DFT results

ordered Ba0.875Ca0.125HfO3 [#221] was studied in LDA, where its computed E_g (direct) equals 3.362 eV. Within HSE06@PBE, ordered Hf0.5Zr0.5Se2 [#7] ((010) biaxial strain, ε = +2%) is found to have a computed E_g (direct) of 1.925 eV. Within GW (G₀W₀@PBE), LaScO3 [P3m1] (at 6 GPa) (remark: doubtful: the step to a band edge, which was taken from another method's bands, may not hold here) is found to have a computed E_g (direct) of 5.759 eV. Experiment gives LaScO3 (Pnma) at ambient pressure a band gap of 6.0 eV (onset of optical conductivity). 2H-SiC [P63mc] was studied in PBE0@PBE, where its computed E_g (direct) equals 5.739 eV. When SiC (cubic, F-43m) is measured, the smallest direct gap is 6.0 eV (300 K). Within r2SCAN, rutile-type zirconium oxide ((100) biaxial strain, ε = +2.4%) is found to have a computed E_g (direct) of 4.001 eV. As measured, unstrained ZrO2 (monoclinic, P21/c) has a smallest direct gap of 5.3 eV (electron energy loss spectroscopy). ZrTiO4 [P-4m2] was studied in GW (G₀W₀@PBE), where its computed E_g (direct) equals 3.877 eV. In the lab, ZrTiO4 (alloy, Pbcn) shows a band gap of 3.65 eV (diffuse reflectance at room temperature). Within HSE06, ordered Cd0.5Mg0.5SnO3 [#146] is found to have a computed E_g (direct) of 3.260 eV. Within r2SCAN+D3(BJ), ordered In0.5Ga0.5P0.5As0.5 [#156] is found to have a computed E_g (direct) of 0.292 eV. aluminium hydride [#167] was studied in HSE06@PBE, where its computed E_g (direct) equals 3.809 eV. Experiment gives it an optical gap of 3.72 eV (powder, UV-vis diffuse reflectance absorption edge). Within HSE06@PBE, B1 rubidium bromide (-1% [001] uniaxial strain) is found to have a computed E_g (direct) of 5.461 eV. Experimentally, unstrained RbBr (rocksalt, Fm-3m) has a band gap of 7.4 eV. rock-salt germanium(II) telluride was studied in PBE0 (remark: doubtful: the step to a band edge, which was taken from another method's bands, may not hold here), where its computed E_g (direct) equals 0.780 eV. RbO3Cl [#11] (with the lattice vectors of KO3Cl) was studied in HSE06@PBE, where its computed E_g (direct) equals 7.160 eV. Within HSE06, a 2D sheet of dibismuth tritelluride is found to have a computed E_g (direct) of 1.771 eV. Within PBE, zinc silicon nitride [#33] (with the lattice vectors of ZnGeN2) is found to have a computed E_g (direct) of 2.718 eV. ordered In0.875Al0.125P0.875As0.125 [#6] ((001) biaxial strain, ε = +0.5%) was studied in PBEsol, where its computed E_g (direct) equals 0.565 eV. Within PBE0, tetragonal perovskite lead titanium oxide is found to have a computed E_g (direct) of 4.245 eV. Within GW (G₀W₀@PBE), ordered Al0.25Ga0.75N [#156] (-1.5% [11-20] uniaxial strain) is found to have a computed E_g (direct) of 3.554 eV. In the lab, Al0.25Ga0.75N (alloy, P63mc) shows a band gap of 3.95 eV (film, 106 nm, 300 K, spectroscopic ellipsometry). Li6S2HCl [#5] was studied in LAK, where its computed E_g (direct) equals 4.567 eV. Within B3LYP, α-PbO2-type germanium oxide is found to have a computed E_g (direct) of 3.543 eV. In the lab, GeO2 (rutile, P42/mnm) shows a band gap of 4.68 eV. Li2PbHfSe4 [Pmm2] (at 1 GPa) was studied in PBE, where its computed E_g (direct) equals 0.536 eV. Within HSE06@PBE, Ge4SSe3 [Pm] (+0.5% uniaxial strain along [001]) is found to have a computed E_g (direct) of 1.434 eV. boron nitride [#42] (biaxially strained by +2.4% in the (010) plane, cell otherwise fixed) was studied in r2SCAN+rVV10, where its computed E_g (direct) equals 4.986 eV. Measurements on BN (hexagonal (layered), P63/mmc) find a smallest direct gap of 6.42 eV (film, 300 K, photocurrent excitation spectroscopy). Na2Mg2CS [#99] was studied in GW (G₀W₀@LDA), where its computed E_g (direct) equals 1.491 eV. Within HSEsol, ordered ZnGa0.5Al1.5O4 [#166] is found to have a computed E_g (direct) of 5.402 eV.